Calculated properties

We ran r²SCAN on Zr2Si (I4/mcm) (-0.8% biaxial strain in the (001) plane) and found that its volume is 19.2 Å³/atom. In the lab, unstrained Zr2Si (I4/mcm) shows a volume of 19.29 Å³/atom (diffraction). When CaLaSe2 (P4/mmm, no. 123) is calculated with r²SCAN, the volume is 27.5 Å³/atom. When LaPdGeC (P4/nmm, no. 129) is calculated with r²SCAN+D3(BJ)-ATM, the volume is 18.3 Å³/atom. We ran GGA-PBEsol on Co2SbAsS2 (P2_1, no. 4) and found that its volume is 14.9 Å³/atom. We ran LDA on germanium disulphide (P4_2/nmc, no. 137) and found that its volume is 20.7 Å³/atom. Measurements on GeS2 (I-42d) find a volume of 22.88 Å³/atom (diffraction). We ran LDA on MgPbAsP (I2_12_12_1, no. 24) and found that its volume is 26.5 Å³/atom. When Zn3CoN (P4/mmm, no. 123) (-2% uniaxial strain along [001]) is calculated with SevenNet-0 (machine-learned potential), the volume is 12.3 Å³/atom. When Cu2MgTiS2Se2 (Fmm2, no. 42) is calculated with GGA-PBEsol, the volume is 20.6 Å³/atom. When B3N2P (I-4m2, no. 119) (at 12 GPa) is calculated with GFN1-xTB (tight binding), the volume is 7.5 Å³/atom. We ran HSE on ditungsten nitride (P6_3/mmc, no. 194) (+3% biaxial strain in the (10-10) plane) and found that its volume is 12.3 Å³/atom. We ran MEAM (force field) on VPd3 (Pm-3m) (remark: not the ground state) and found that its volume is 14.5 Å³/atom. Experiment gives VPd3 (I4/mmm) a volume of 14.34 Å³/atom (diffraction). When KGeSb (P3m1, no. 156) is calculated with BEEF-vdW, the volume is 33.9 Å³/atom. When Ba2MnH7 (Cm) is calculated with GGA-PBEsol, the volume is 12.7 Å³/atom. We ran GGA-PBEsol on K3ScCl6 (R-3, no. 148) (+2.4% uniaxial strain along [0001]) and found that its volume is 30.2 Å³/atom. We ran r²SCAN+D3(BJ) on cinnabar-type mercury monoxide and found that its volume is 16.3 Å³/atom. In experiments on HgO (Imm2), the volume is 16.13 Å³/atom (diffraction). We ran r²SCAN on LaCo2As2 (Fmmm) and found that its volume is 17.2 Å³/atom. Measurements on LaCo2As2 (I4/mmm) find a volume of 17.21 Å³/atom (298 K, diffraction). When Rb2CaThTe4 (P2/m, no. 10) is calculated with MACE-MPA-0 (machine-learned potential), the volume is 40.3 Å³/atom. When K2Tl3InBr6 (C2, no. 5) (+0.5% biaxial strain in the (001) plane) is calculated with GGA-PBEsol, the volume is 35.2 Å³/atom. When Hf4PtAg (P4/mmm, no. 123) is calculated with LDA, the volume is 18.9 Å³/atom. We ran r²SCAN on NbPd2Al (P4/mmm, no. 123) (at 8 GPa) and found that its volume is 14.5 Å³/atom. We ran SevenNet-l3i5 (machine-learned potential) on Ti2FeIr2PdAl2 (P-4m2, no. 115) (+1% biaxial strain in the (001) plane) and found that its volume is 14.2 Å³/atom. We ran r²SCAN-L on hexagonal zirconium(II) oxide and found that its volume is 12.9 Å³/atom. As measured, ZrO (Fm-3m) has a volume of 12.33 Å³/atom (diffraction). When Ba3CaSe4 (Pm-3m) is calculated with PET-OMAD-S (machine-learned potential), the volume is 33.2 Å³/atom. We ran r²SCAN on InGa2P3 (I-4m2) and found that its volume is 22.0 Å³/atom.